Simulation summary

hexagonal ordered W0.5Mo0.5Te2 (P-6m2, no. 187), +1.5% biaxial strain in the (0001) plane by rev-vdW-DF2 => a-axis lattice constant 3.588 Å, cell parameter along the c axis 13.98 Å, mass density 8.419 g cm⁻³, ⟨dNN⟩ 2.744 Å, shortest Mo–neighbor distance in the first coordination shell 2.742 Å, largest Mo–ligand distance in the first coordination shell 2.742 Å
tetragonal Cs2AuF4 (I4/mmm, no. 139), +2.4% biaxial strain in the (001) plane by DFT-PBEsol => a-axis lattice constant 4.798 Å, cell parameter along the c axis 13.59 Å, mass density 5.721 g cm⁻³, ⟨dNN⟩ 2.389 Å, shortest Au–neighbor distance in the first coordination shell 2.040 Å, largest Au–ligand distance in the first coordination shell 2.399 Å
cubic chromium(II,III) oxide (Fd-3m, no. 227), at 8 GPa by DFT-PBEsol => a-axis lattice constant 8.199 Å, mass density 5.302 g cm⁻³, ⟨dNN⟩ 1.943 Å, average distance from the Cr site to the atoms in its nearest-neighbour shell 1.955 Å
BaNi2P2 (I4/mmm), +1% biaxial strain in the (001) plane by DFT-PBE => a-axis lattice constant 3.993 Å, cell parameter along the c axis 11.83 Å, mass density 5.573 g cm⁻³, ⟨dNN⟩ 2.489 Å, shortest Ba–neighbor distance in the first coordination shell 3.403 Å, largest Ba–ligand distance in the first coordination shell 4.017 Å; vs experiment: unstrained BaNi2P2 (I4/mmm): a = 3.947, c = 11.82 Å
BaSrRu2O6 (Fm-3m) by DFT-PBEsol => a-axis lattice constant 7.891 Å, mass density 7.072 g cm⁻³, ⟨dNN⟩ 2.136 Å
rhombohedral Zn5S3SeTe (R3m, no. 160), -2.4% biaxial strain in the (0001) plane by DFT-PBE => a-axis lattice constant 3.900 Å, cell parameter along the c axis 49.79 Å, mass density 4.780 g cm⁻³, ⟨dNN⟩ 2.384 Å, shortest Zn–neighbor distance in the first coordination shell 2.329 Å, largest Zn–ligand distance in the first coordination shell 2.654 Å
rhombohedral Cd2AsI (R3m, no. 160) by PBE+D3(BJ) => a-axis lattice constant 4.506 Å, cell parameter along the c axis 22.50 Å, mass density 5.372 g cm⁻³, ⟨dNN⟩ 2.680 Å
B-tantalum(V) oxide (C2/c, no. 15), -1.2% biaxial strain in the (001) plane by DFT-r2SCAN => a-axis lattice constant 12.69 Å, length of lattice vector b 4.814 Å, cell parameter along the c axis 5.594 Å, mass density 8.842 g cm⁻³, ⟨dNN⟩ 1.890 Å, shortest Ta–neighbor distance in the first coordination shell 1.841 Å; vs experiment: Ta2O5 (C2/c): a = 12.785, b = 4.854, c = 5.528 Å (X-ray powder diffraction, on the paper's own axes); unstrained Ta2O5 (phase not stated): density 8.2 g/cm³ (printed as specific gravity)
monoclinic InCrBr3 (P21/c, no. 14), -1.5% biaxial strain in the (001) plane by rev-vdW-DF2 => a-axis lattice constant 4.062 Å, length of lattice vector b 14.57 Å, cell parameter along the c axis 9.454 Å, mass density 4.838 g cm⁻³, ⟨dNN⟩ 2.663 Å, shortest Cr–neighbor distance in the first coordination shell 2.502 Å
tetragonal YCd4SbO4 (P4/mmm, no. 123), at 5 GPa by DFT-PBE => a-axis lattice constant 4.674 Å, cell parameter along the c axis 7.968 Å, mass density 6.910 g cm⁻³, ⟨dNN⟩ 2.311 Å, shortest Sb–neighbor distance in the first coordination shell 2.904 Å, largest Sb–ligand distance in the first coordination shell 2.904 Å
tetragonal bismuth antimonate (I41/a, no. 88), at 2.5 GPa by DFT-PBE => a-axis lattice constant 5.364 Å, cell parameter along the c axis 11.49 Å, mass density 7.931 g cm⁻³, ⟨dNN⟩ 2.009 Å, shortest Bi–neighbor distance in the first coordination shell 2.417 Å, largest Bi–ligand distance in the first coordination shell 2.496 Å
rhombohedral LaY4N5 (R-3m, no. 166), -1% biaxial strain in the (0001) plane by DFT-PBE => a-axis lattice constant 3.485 Å, cell parameter along the c axis 43.55 Å, mass density 6.140 g cm⁻³, ⟨dNN⟩ 2.470 Å, shortest La–neighbor distance in the first coordination shell 2.576 Å, largest La–ligand distance in the first coordination shell 2.576 Å